Computed values

crystal; symmetry; case; expt.; theory; remark; result
La2O3; C2/m, no. 12; -; La2O3 (Ia-3): volume = 18.62 Å³/atom (diffraction); r2SCAN; -; volume 17.9 Å³ per atom
Cu3GaAl8O15; P1, no. 1; -; -; r2SCAN; -; "density-of-states mass of the electrons 0.63 mₑ; density-of-states mass of the holes 13.51 mₑ; electrons' least distance to the next band, among the states near their edge 1.06 eV; electron mass in the lightest direction 0.44 mₑ; electron mass in the heaviest direction 0.80 mₑ; distance from the electrons' edge to the other spin's 0.00 eV"
NiPt2B; Pnma; -; -; r2SCAN; -; volume 11.9 Å³ per atom
Mg2Ga2Te2S3; P-3m1, no. 164; Li_Mg; -; r2SCAN+rVV10, against HSE06's band edges; -; "defect's deepest level, from the nearer band edge 0.19 eV; defect's acceptor level, above the valence-band top 0.19 eV; defect's classical barrier to capture 0.79 eV; peak energy of the acceptor's emission 1.32 eV"
KBa7Hf8N16; R-3m, no. 166; -; -; r2SCAN; -; net moment 0.00 μB per atom
BaV(BO3)2; R-3, no. 148; -; -; r2SCAN+U; -; volume 11.8 Å³ per atom
KSr2Mg2O2F5; I4/mmm, no. 139; -; -; r2SCAN+rVV10; -; energy of formation -3.53 eV per atom
ZrW2O8; P-1, no. 2; -; ZrW2O8 (cubic, P213): density = 5210 kg/m³; r2SCAN+rVV10; -; "density 7.00 g/cm³; energy above competing phases 97 meV/atom"
Sc2PdGe6; Cmce; interstitial H; -; BEEF-vdW; -; "binding energy of one added H atom -0.54 eV; volume that one added H atom takes up 3.0 Å³; change of the cell's net moment with one H atom added 0.00 μB"
LiTa2S6; P-31m; (10-11) surface; -; r2SCAN+D4; -; work function 6.09 eV
Zn9Se8Cl2; P-4m2, no. 115; -; -; r2SCAN+rVV10; -; "shear modulus 24 GPa; Young's modulus 60 GPa"
MnRhTe4; P2/m, no. 10; -; -; r2SCAN; -; volume 25.5 Å³ per atom
SrNi7Al8; P4/mmm, no. 123; He_i; -; r2SCAN; -; change of the cell's net moment with one He atom added 0.00 μB
ZnP2Cl; P21/c, no. 14; -; -; r2SCAN; -; bulk modulus 22 GPa
LaGdUO6; Imm2; -; -; r2SCAN; the magnetic order is undecided; net moment 0.00 μB per atom
Al2CS(110); C222, no. 21; -; -; r2SCAN; may be polar; surface energy 1.58 J/m²
SrCuZnGaSe2S2; P31; -; -; r2SCAN; -; "shear modulus 29 GPa; Young's modulus 74 GPa"
BAs; P63mc, no. 186; -; BAs (zincblende, F-43m): density = 5.22 g/cm³ (300 K); r2SCAN+rVV10; -; "density 5.24 g/cm³; energy above competing phases 8 meV/atom; cohesive energy 4.80 eV/atom"
Sr4Zn3Si3O13(110); P-43n, no. 218; -; -; r2SCAN; may be polar; surface energy 1.25 J/m²
Zr6Au3C4; R-3m; -; -; PBEsol; -; net moment 0.00 μB per atom
Li4BaCa2Si2N6; C2/m; -; -; HSE06; -; "calculated least direct gap 3.28 eV; calculated band gap with spin-orbit coupling 3.20 eV"
NaBaSnTaO6; P42/mmc; -; -; HSE06; -; volume 13.1 Å³ per atom
Li5Ga4Al11O10N10; Pmc21, no. 26; -; -; HSE06; -; "calculated least direct gap 3.95 eV; calculated band gap with spin-orbit coupling 3.95 eV; density 3.62 g/cm³; energy above competing phases 21 meV/atom"
Pb3CdRu4O14; C2; -; -; r2SCAN; -; calculated band gap 0.00 eV